Crystal & Space group & Case & Method & Cell volume per atom [Å^3/atom] & measured \\
\hline
2H-WS2 & P63/mmc & - & HSE06+D3 & 18.0 & volume = 17.68 Å³/atom (diffraction) \\
L12 Rh₃V & - & - & TM & 13.5 & volume = 13.66 Å³/atom (diffraction) \\
Ga₂Se₃S₂ & Cm, No. 8 & - & r2SCAN+D3(BJ) & 23.4 & - \\
Ge₄Si₅C₃ & Pm, No. 6 & external pressure of 4 GPa & r2SCAN & 15.5 & - \\
Ta₅Sc & Cm, No. 8 & external pressure of 1 GPa & r2SCAN & 18.8 & - \\
Al₃Cu₈CoTi₄ & P4/mmm, No. 123 & external pressure of 12 GPa & r2SCAN & 12.4 & - \\
C₂As₂F₁₂N₂Te₄ & P2₁/c, No. 14 & external pressure of 4 GPa & r2SCAN+D4 & 15.8 & - \\
Ag₂CoSc₃ & Cmmm, No. 65 & ε_biax = +1.2% in the (001) plane & r2SCAN & 18.4 & - \\